Calculated properties

Compound & Space group & System & Method & Volume [Å3/atom] & experimental value \\
\hline
NaO & P6$_{3}$/mmc, No. 194 & - & AM05 & 16.8 & NaO (P-62m): volume = 12.48 Å³/atom (diffraction) \\
ZrHf$_{2}$SiO$_{8}$ & R3m, No. 160 & - & SevenNet-0 (machine-learned potential) & 10.3 & - \\
PtTaS$_{4}$ & P2/m, No. 10 & - & r2SCAN+D3(BJ) & 19.9 & - \\
Ga4PAs3 & P3m1 & at 3 GPa & PW91 & 22.3 & - \\
Mo$_{4}$Se$_{3}$S$_{5}$ & Cm, No. 8 & -1.2% (100) biaxial strain & PET-OMat-S+D3(BJ) (machine-learned potential) & 18.0 & - \\
Sn$_{2}$GeSi$_{5}$ & R3m, No. 160 & +2% (100) biaxial strain & DFT (PBEsol) & 24.4 & - \\
AlFeLa$_{2}$O$_{6}$ & R-3, No. 148 & -0.8% (0001) biaxial strain & PET-OMat-S (machine-learned potential) & 11.4 & - \\
ReMo$_3$S$_8$ (rhenium molybdenum sulfide) & P$\bar{6}$m2, no. 187 & - & PBE+D3(BJ) & 17.1 & - \\
GeSi$_{3}$O$_{8}$ & C2/m, No. 12 & under 2 GPa & DFT (PBEsol) & 8.2 & - \\
YScSi2O7 & C2 & - & DFT (PBE) & 12.5 & - \\
Au$_{2}$MnBa & P4/mmm, No. 123 & - & DFT (PBE) & 23.5 & - \\
Zn2SSe & R3m & - & DFT-LDA & 20.2 & - \\
NiAs-type MoN & P63/mmc & -0.8% biaxial strain in the (10-10) plane & PET-OMat-S (machine-learned potential) & 10.0 & unstrained MoN (P63mc): volume = 10.01 Å³/atom (diffraction) \\
Zn$_{2}$Hg$_{3}$CdO$_{6}$ & P3m1, No. 156 & - & r2SCAN meta-GGA & 15.3 & - \\
AgRbCl$_{2}$ & P-3m1, No. 164 & - & SevenNet-l3i5 (machine-learned potential) & 28.9 & - \\
ZnPr$_{2}$O$_{4}$ & I4/mmm, No. 139 & - & CHGNet 0.3.0 (machine-learned potential) & 14.6 & - \\
Sn$_{2}$S$_{3}$Se & Pm, No. 6 & +2% (100) biaxial strain & PBE+D3(BJ) & 23.6 & - \\
cubic perovskite ZrSrO$_{3}$ & - & - & DFT (PBE) & 14.6 & ZrSrO3 (Pnma): volume = 13.79 Å³/atom (diffraction) \\
In$_{3}$P$_{2}$As & Imm2, No. 44 & - & r2SCAN meta-GGA & 26.6 & - \\
PbTiO3 & Amm2 & -3% biaxial strain in the (100) plane & DFT (PBE) & 12.6 & unstrained PbTiO3 (P4mm): volume = 12.68 Å³/atom (298 K, diffraction) \\
C & Fd-3m, No. 227 & +1.5% [001] uniaxial strain & Tersoff (force field) & 5.7 & unstrained C (Fd-3m): volume = 5.67 Å³/atom (303 K, diffraction) \\
Cu$_{4}$AgPt & Pm, No. 6 & +1% (001) biaxial strain & DFT (PBEsol) & 13.1 & - \\
Cu$_{2}$AgGe & F-43m, No. 216 & under 6 GPa & MS2 & 13.4 & - \\
NaCuInGaO4 & P3m1 & - & SevenNet-0 (machine-learned potential) & 13.5 & - \\